Computed values

At the PET-OMat-S (machine-learned potential) level, Cd2AsCl (space group P3m1) shows an arithmetic mean of the Voigt and Reuss shear moduli of 8.05 GPa, an E_Hill of 21.70 GPa, a stiffness matrix element C11 of 55.47 GPa, a stiffness matrix element C12 of 35.26 GPa, a stiffness matrix element C13 of 11.17 GPa and a stiffness matrix element C33 of 23.13 GPa.

At the PBE+SOC level, ordered HfS1.25Te0.75 (space group Cm, no. 8) shows a calculated E_gap of 0.0 eV.

According to CHGNet 0.3.0 (machine-learned potential), a nanosheet of WSSe has a lowest optical phonon frequency at Γ (imaginary shown as negative) of 161.8 1/cm.

At the PBE level, HfTi4CN4 (space group R3m, no. 160) (+1% uniaxial deformation along [11-20]) shows a calculated E_gap of 0.0 eV.

According to SevenNet-l3i5 (machine-learned potential), WV3O8 (space group P2/m, no. 10) (remark: doubtful: it relaxed to a cell whose proportions differ from the given one's by over 8%; without LO-TO splitting) has a top zone-centre optical mode of 751 1/cm.

According to PBEsol, TaSbO5 (space group I4mm, no. 107) has an electron effective mass m* of 0.92 mₑ.

According to PBE+D3(BJ), TiPtS4 (space group P3m1) has a bulk elastic modulus of 44 GPa.

At the HSE06@PBE level, Na2O (space group Fm-3m) (+3% shear strain between [001] and [110]) shows a calculated E_gap of 3.5 eV.

According to optB86b-vdW, Mn3S2Te (space group P3m1, no. 156) (lattice fixed to that of Cd3S2Te) has a maximum site-projected spin moment of 4.419 μB.

According to MACE-MPA-0 (machine-learned potential), InTl2I3 (space group Cmmm, no. 65) (at p = 1.5 GPa) has a volume of 37 Å³ per atom.

At the r2SCAN level, ordered Hg0.5Mg0.5Se (space group P3m1, no. 156) (ordered, space group P3m1, 12% unlike pairs) shows a volume of 28 Å³ per atom.

According to r2SCAN, Pt2IrTe6 (space group C2/m, no. 12) has a near-Fermi-level density of states (DOS, window half-width ≈ 0.2 eV) of 0.207 states/eV per atom.

According to MACE-MPA-0 (machine-learned potential), ordered PdTe0.5Se1.5 (space group P2_1, no. 4) (biaxially strained by +2.4% in the (010) plane) has a ΔE vs. the undeformed cell of 5.729 meV/atom and an average in-plane stress (σxx + σyy)/2 (tensile > 0) of 1.717 GPa.

According to PBEsol, Co (space group Fm-3m) has a near-Fermi-level density of states (DOS, window half-width ≈ 0.2 eV) of 1.120 states/eV per atom, a mean Fermi velocity ⟨vF⟩ of 3.883 10⁵ m/s, a spin polarisation in the vicinity of the Fermi level of -73.27 %, an arithmetic mean of the Voigt and Reuss shear moduli of 118.2 GPa, an E_Hill of 304.5 GPa and a stiffness matrix element C11 of 334.3 GPa. In the lab, it shows a Young's modulus of 199.7 GPa (β (fcc), 298 K) and a C11 of 225 GPa (298 K). In the lab, Co (P63/mmc) shows a shear modulus of 77 GPa (polycrystal, 298 K).

According to PBE, a nanosheet of ordered Cd0.5Hg0.5Br2 has a mean distance to the closest neighbouring atom of 2.834 angstrom, a thickness t measured between outermost atomic centres of 3.172 angstrom, a lattice parameter a of 4.096 angstrom, a b of 7.112 angstrom and an average distance from the Br site to its 3 nearest neighbors of 2.847 angstrom.

According to PBEsol, Ca2Ge (space group Fm-3m, no. 225) has a volume of 30 Å³ per atom. In experiments on Ca2Ge (P63mc), the volume is 31.39 Å³/atom (diffraction).